Simulation summary

According to HSE, Rb₃Ga₂As₂ in Immm has a K_HSE06 of 23 GPa, a shear modulus calculated with the HSE06 hybrid functional of 12 GPa and an elastic modulus E at the HSE06 level of 30 GPa.

At the HSE level, Cs₂Li₂GeO₄ in P-1 shows a K_HSE06 of 37 GPa, a shear modulus calculated with the HSE06 hybrid functional of 19 GPa and an elastic modulus E at the HSE06 level of 49 GPa.

At the HSE level, trigonal Mg₃Bi₂ shows a K_HSE06 of 41 GPa, a shear modulus calculated with the HSE06 hybrid functional of 15 GPa and an elastic modulus E at the HSE06 level of 40 GPa. Measurements on it find a bulk modulus of 38.4 GPa (resonant ultrasound spectroscopy), a shear modulus of 13.4 GPa (resonant ultrasound spectroscopy) and a Young's modulus of 36 GPa (by resonant ultrasound spectroscopy).

At the HSE06+D3 level, HfSe₃ in P2₁/m shows a K_HSE06 of 47 GPa, a shear modulus calculated with the HSE06 hybrid functional of 31 GPa and an elastic modulus E at the HSE06 level of 77 GPa.

At the HSE level, KMnBr₃ in Pnma shows a K_HSE06 of 18 GPa, a shear modulus calculated with the HSE06 hybrid functional of 10 GPa and an elastic modulus E at the HSE06 level of 24 GPa.

According to HSE, SrZn2Sb2 in P-3m1 has a K_HSE06 of 46 GPa, a shear modulus calculated with the HSE06 hybrid functional of 21 GPa and an elastic modulus E at the HSE06 level of 54 GPa.

According to HSE, Al3Si in Pm-3m has a K_HSE06 of 83 GPa.

At the HSE level, TiV2O4 in Fd-3m shows a K_HSE06 of 181 GPa, a shear modulus calculated with the HSE06 hybrid functional of 71 GPa and an elastic modulus E at the HSE06 level of 188 GPa.